Computed values

Na₄LiF₅ in I4/mmm, no. 139, biaxially strained by -1% in the (001) plane by PET-MAD-S 1.6 (machine-learned potential) → energy difference ΔE with respect to the unstrained lattice 0.994 meV atom⁻¹, average in-plane normal stress (+ tensile, − compressive) -1.424 GPa
CdHgTe₂ in P-4m2, no. 115, biaxially strained by +2% in the (100) plane by Stillinger-Weber (force field) → softest optical mode frequency at q = 0 (negative if unstable) 62.67 1/cm
cubic perovskite lanthanum aluminate, biaxially strained by +2% in the (111) plane by PET-OMat-S (machine-learned potential) → atomic volume 11.4 A^3/atom [measured: unstrained LaAlO3 (Pm-3m): volume = 11.11 Å³/atom (diffraction)]
vanadium ditelluride (VTe₂), sheet by DFT-PBE → net magnetization 0.33 Bohr magnetons per atom
Fe3CoPtNi in P4mm by DFT-PBEsol → atomic volume 11.8 A^3/atom
GaAl₃B₂N₆ in Cm, no. 8 by rev-vdW-DF2 → ΔEf -0.92 eV atom⁻¹
tetragonal La₂CoO₄ in I4/mmm, no. 139 by DFT-PBE → density 7.082 g/cm³, mean nearest-neighbour (NN) spacing 2.150 Å, lattice constant a 3.828 Å, lattice parameter c 12.83 Å, average of the 6 shortest interatomic distances from the Co site 2.045 Å
rubidium aluminate (RbAlO₂) in Fd-3m, no. 227 by DFT-HSE06 → calculated direct band gap 5.077 eV
KInCr₂F₁₀ in Pmma, no. 51 by PBE+U → maximum spin magnetic moment on a single atom 2.880 μ_B
RuCo₃Si₄ in R3, no. 146, biaxially strained by +1.5% in the (0001) plane by DFT-PBE → net magnetization 0.11 Bohr magnetons per atom
klockmannite copper(II) selenide in P6₃/mmc, no. 194, +2.4% uniaxial strain parallel to [0001] by DFT-PBEsol → atomic volume 19.9 A^3/atom [measured: unstrained CuSe (P63/mmc): volume = 19.31 Å³/atom (diffraction)]
Y2TaNbO8 in P2, at 4 GPa by DFT-r2SCAN → atomic volume 12.0 A^3/atom